Simulation summary

Formula; Space group; System; Theory; Remark; Result; measured
Nb₂WMoS₆Se₂; -; freestanding sheet; DFT (PBEsol); -; near-Fermi-level density of states (DOS, window half-width ≈ 0.2 eV) 0.546 states/eV per atom; -
Pt2Pd4GeSi2; Amm2; +0.8% uniaxial strain along [001]; DFT (PBE); -; "maximum first-shell Pt–neighbour separation r_max 3.202 angstrom; mean transverse normal strain -0.300 %"; -
MoP₂; C2/m; (001)-plane biaxial strain: +1.5%; DFT (PBE); -; average volume per atom 15 Å³/atom; -
ZB GaAs; -; -3% (001) biaxial strain, out-of-plane dimension fixed; GW (G0W0 from PBEsol); -; computed bandgap 1.3 eV; unstrained GaAs (zincblende, F-43m): band gap 1.42 eV (298 K)
KCdCl₃; Pm-3m; -; GW (G0W0 from LDA); -; computed minimum direct band gap 4.633 eV; -
Cd3PbSe4; Amm2; on the lattice of Cd3PbS4; HSE06 hybrid DFT; doubtful: a control may not isolate what it is meant to, or may not be quite as described; computed minimum direct band gap 1.256 eV; -
cubic perovskite KNbO₃; -; (001)-plane biaxial strain: -2%; LAK; -; average volume per atom 13 Å³/atom; unstrained KNbO3 (P4mm): volume 12.98 Å³/atom (diffraction)
LiAu₂; P-3m1; -; DFT (PBE); without LO-TO splitting; ω_max(Γ) 400 cm^-1; -
KNbCl₆; F-43m; +2.4% (001) biaxial strain, out-of-plane dimension fixed; DFT-LDA; -; lowest optical-branch frequency at the BZ center (negative for an imaginary mode) -29.32 cm^-1; -
Mo₂NbW₂C₅; R-3m; P = 10 GPa; DFT (PBE); -; near-Fermi-level density of states (DOS, window half-width ≈ 0.2 eV) 0.509 states/eV per atom; -
anti-Ruddlesden-Popper Ba₄Sb₂O; I4/mmm; -1.5% strain applied along the [110] axis; PBE+D3(BJ); -; average volume per atom 35 Å³/atom; unstrained Ba4Sb2O (I4/mmm): volume 33.55 Å³/atom (diffraction)
SrMgS2; P4/mmm; on the lattice of SrMgSe2; r2SCAN+rVV10; -; effective mass of electrons 0.21 m₀; -
WMo₃S₆Se₂; P3m1; (0001)-plane biaxial strain: +3%; PBE+D3(BJ); -; "unit-cell parameter a 3.275 angstrom; unit cell dimension c 24.20 angstrom; density ρ 6.070 g cm⁻³; mean nearest-neighbor separation 2.445 angstrom; min. S–1NN distance 2.420 angstrom; maximum first-shell S–neighbour separation r_max 2.430 angstrom"; -
MnFe₂Pt; Pmm2; (100)-plane biaxial strain: +1%; DFT (PBE); -; computed bandgap 0.0 eV; -
Pt₂Ni₂SiGe₃; Pm; +1% strain applied along the [001] axis; MACE-MPA-0 (machine-learned potential); -; "strain-induced change in total energy 0.435 meV/atom; stress along the uniaxial loading direction (positive for tension) 0.924 GPa"; -
In₂B₃As₅; Fmm2; P = 0.5 GPa; DFT (PBE); -; near-Fermi-level density of states (DOS, window half-width ≈ 0.2 eV) 0.373 states/eV per atom; -
ordered Ta₀.₂Nb₀.₈P; C2/m; -; PET-OMat-S (machine-learned potential); -; heat of formation -0.6 eV/atom; -
cubic perovskite KMgF₃; Pm-3m; -; DFT (PBE); doubtful; hole effective mass m_h* harmonically averaged over directions 2.625 m₀; -
InNaO; P4/mmm; +2% biaxial strain in the (001) plane; rVV10; -; average volume per atom 18 Å³/atom; -
TiCoAl2; Fm-3m; -; DFT (PBE); doubtful: the cell is unstable against strain in DFT; "C11 109.2 GPa; C12 140.6 GPa; C44 40.39 GPa"; -
GeSb₂S₄; I-4m2; -; DFT (PBEsol); -; computed bandgap 0.0 eV; -
NiCoAl; F-43m; (001)-plane biaxial strain: -1.5%; DFT (PBE); -; "near-Fermi-level density of states (DOS, window half-width ≈ 0.2 eV) 1.538 states/eV per atom; average v_F 1.775 10⁵ m/s; electron spin polarization in an energy window around E_F -66.87 %; maximum site-projected spin moment 0.878 Bohr magnetons; strain-induced change in total energy 2.573 meV/atom; mean biaxial stress (tension positive) -1.721 GPa"; -
Al2TaNbO8; Imm2; on the lattice of Cr2TaNbO8; HSE06 hybrid DFT; -; computed bandgap 3.8 eV; -
hexagonal ZnSe; -; (0001)-plane biaxial strain: +2%; Stillinger-Weber (force field); -; average volume per atom 23 Å³/atom; unstrained ZnSe (P63mc): volume 22.39 Å³/atom (diffraction)